Calculated properties

crystal  space group  observed  theory  computed bandgap [eV]
GaHg2CuS4  I-4, tetragonal  -  hybrid DFT (HSE06)  1.02
CrScTeO6  P321, trigonal  -  hybrid DFT (HSE06)  4.16
VCu2RbS4  Ama2, orthorhombic  band gap 1.45 eV (optical measurement)  DFT (r2SCAN)  1.28
Be2TeSe  I-42d, tetragonal  -  hybrid DFT (HSE06)  2.95
ZrNI  R-3m  -  hybrid DFT (HSE06)  1.48
Co2Al5  P63/mmc  -  DFT (r2SCAN)  0.00
Ag3Na3Sb2  R-3m, rhombohedral  -  hybrid DFT (HSE06)  0.65
Cs2SiO4H2  C2/c, monoclinic  -  hybrid DFT (HSE06)  5.51